Computed values

## Ti5Si3 (pentatitanium trisilicide) (space group P6_3/mcm)
revPBE+D3 results
incompressibility: 160 GPa
measured: bulk modulus 140 GPa (single crystal, Hill average of elastic constants measured by resonance)